At the MACE-MPA-0 (machine-learned potential) level, ordered PtNiGe0.5Si1.5 (space group Pm) shows a lowest optical phonon at the zone centre (negative if imaginary) of 72.53 cm⁻¹.

According to CHGNet 0.3.0 (machine-learned potential), LiMg7 (space group P-6m2) (+1% biaxial strain in the (0001) plane, other dimensions held) has a lowest optical phonon at the zone centre (negative if imaginary) of 75.01 cm⁻¹.

According to PET-MAD-S 1.6 (machine-learned potential), In2GaP3 (space group I-4m2) (-3% biaxial strain in the (110) plane, other dimensions held) has a lowest optical phonon at the zone centre (negative if imaginary) of 61.68 cm⁻¹.

According to r2SCAN+D3(BJ), MoSnSi (space group P3212) (-3% biaxial strain in the (0001) plane) has a lowest optical phonon at the zone centre (negative if imaginary) of 106.1 cm⁻¹.

According to DFT-PBEsol, rutile GeO2 (space group P42/mnm) (-2.4% uniaxial strain along [001]) has a lowest optical phonon at the zone centre (negative if imaginary) of 142.7 cm⁻¹, a mean electronic relative permittivity of 4.293 and a long-wavelength refractive index (mean over directions) of 2.072. Experiment gives unstrained GeO2 (P42/mnm) an electronic permittivity of 4.4 (along c). Experiment gives unstrained GeO2 (crystalline, 6-coordinated Ge, P42/mnm) a refractive index of 2.016 (at 589 nm, mean over crystal directions if anisotropic).

At the DFT-PBE level, B2 PtAl (space group Pm-3m) (+1.5% biaxial strain in the (001) plane) shows a lowest optical phonon at the zone centre (negative if imaginary) of 203.8 cm⁻¹.

At the MACE-MPA-0 (machine-learned potential) level, Y2ScAlO6 (space group R-3) shows a lowest optical phonon at the zone centre (negative if imaginary) of 114.7 cm⁻¹.

According to MACE-MPA-0 (machine-learned potential), alpha2-trititanium aluminide (-0.75% biaxial strain in the (0001) plane) has a lowest optical phonon at the zone centre (negative if imaginary) of 126.5 cm⁻¹.

At the DFT-PBEsol level, AuGaPAs (space group Pmm2) shows a lowest optical phonon at the zone centre (negative if imaginary) of 60.99 cm⁻¹.

At the SevenNet-l3i5+D3(BJ) (machine-learned potential) level, Ga4PN3 (space group P-43m) (at 5 GPa) shows a lowest optical phonon at the zone centre (negative if imaginary) of 137.4 cm⁻¹.

At the GFN1-xTB (tight binding) level, Al4NP3 (space group R3m) shows a lowest optical phonon at the zone centre (negative if imaginary) of 71.21 cm⁻¹.

At the SevenNet-l3i5 (machine-learned potential) level, RuCo2Si6 (space group P-3m1) shows a lowest optical phonon at the zone centre (negative if imaginary) of 99.58 cm⁻¹.